First-principles data

Q: What does WC give for ordered In$_{0.5}$Ga$_{0.5}$As$_{0.5}$P$_{0.5}$ (Cm, No. 8) (remark: doubtful: it includes the strain energy of another functional's geometry)?
A: The formation energy is -0.2 eV/atom.

Task: estimate the LDA result for YScN2 (P4/mmm).
Answer: formation energy -2.2 eV/atom

Q: What does rev-vdW-DF2 give for TaSnPt$_2$Te$_8$ (P2/m, No. 10)?
A: The formation energy is -0.2 eV/atom.

Q: What does LDA give for Sc$_2$YN$_3$ (C2/m, No. 12) (remark: doubtful: it includes the strain energy of another functional's geometry)?
A: The formation energy is -2.3 eV/atom.

Task: estimate the PBE result for Sm2PrNi20P6 (Fm-3m).
Answer: formation energy -0.5 eV/atom

Task: estimate the AM05 result for Hf$_2$ZrGeO$_8$ (P$\bar{4}$2m, No. 111) (remark: doubtful: it includes the strain energy of another functional's geometry).
Answer: formation energy -3.1 eV/atom

Q: What does PET-OMat-S (machine-learned potential) give for Na$_9$Si$_4$ (Cmcm, No. 63)?
A: The formation energy is 0.1 eV/atom.

Task: estimate the revPBE result for AgIn (R$\bar{3}$m, No. 166) (remark: doubtful: it includes the strain energy of another functional's geometry).
Answer: formation energy 0.1 eV/atom

Task: estimate the PET-OMat-S (machine-learned potential) result for ordered In$_{0.5}$Al$_{0.5}$P$_{0.5}$As$_{0.5}$ (R3m, No. 160).
Answer: formation energy -0.3 eV/atom

Q: What does PBE give for ordered Ta$_{0.5}$Nb$_{0.5}$C (Cm, No. 8) (remark: doubtful: it includes the strain energy of another functional's geometry)?
A: The formation energy is -0.6 eV/atom.

Task: estimate the PBEsol result for Mo$_6$PtAl (Pm$\bar{3}$, No. 200).
Answer: formation energy -0.2 eV/atom

Q: What does PET-OMat-S (machine-learned potential) give for VReS₄ (P6̄m2) (remark: doubtful: it includes the strain energy of another functional's geometry)?
A: The formation energy is -0.6 eV/atom.

Q: What does LDA give for ZnMnO$_2$ (P4mm, No. 99) (remark: doubtful: it includes the strain energy of another functional's geometry)?
A: The formation energy is -1.3 eV/atom.

Q: What does SCAN give for CuGeSeTe (P4/mmm, No. 123) (remark: doubtful: it includes the strain energy of another functional's geometry)?
A: The formation energy is 0.0 eV/atom.

Q: What does PET-MAD-S 1.6 (machine-learned potential) give for NbPtTe4 (C2/m) (remark: doubtful: it includes the strain energy of another functional's geometry)?
A: The formation energy is -0.3 eV/atom.

Q: What does PBE give for NiPt (R$\bar{3}$m, No. 166)?
A: The formation energy is -0.1 eV/atom.
As measured, NiPt (P4/mmm) has a formation enthalpy of -19 kJ/mol (298 K, calorimetry).

Q: What does PBEsol give for ordered In$_{0.25}$Ga$_{0.75}$Te (P3m1, No. 156) (remark: doubtful: it includes the strain energy of another functional's geometry)?
A: The formation energy is -0.3 eV/atom.

Task: estimate the PBEsol result for Ba$_2$ScTaO$_6$ (P4/mmm, No. 123).
Answer: formation energy -3.2 eV/atom

Q: What does r2SCAN+D3(BJ) give for ordered Sc$_{0.6}$In$_{0.4}$N (I4/mmm, No. 139)?
A: The formation energy is -1.3 eV/atom.

Q: What does LDA give for TaSbO$_5$ (Pmma, No. 51) (remark: doubtful: it includes the strain energy of another functional's geometry)?
A: The formation energy is -2.3 eV/atom.

Task: estimate the optB88-vdW result for Au2BrF (I41md) (remark: doubtful: it includes the strain energy of another functional's geometry).
Answer: formation energy -0.5 eV/atom

Q: What does PBE give for TiNbCu2 (Pmm2)?
A: The formation energy is 0.1 eV/atom.

Task: estimate the SevenNet-l3i5+D3(BJ) (machine-learned potential) result for ordered H$_2$Mg$_{0.5}$Cd$_{0.5}$O$_2$ (C2/m, No. 12).
Answer: formation energy -1.4 eV/atom

Q: What does LDA give for NbSnMo$_2$S$_8$ (P$\bar{6}$m2, No. 187) (remark: doubtful: it includes the strain energy of another functional's geometry)?
A: The formation energy is -0.8 eV/atom.